1. CdTiO3 in Cmc21: vdW-DF2 atomic volume 12.6 Å³ per atom [experiment: CdTiO3 (Pna21): volume 11.03 Å³/atom (diffraction)]
2. trigonal RbZnInBr₆ in P312, #149: PET-OMAD-S (machine-learned potential) atomic volume 34.2 Å³ per atom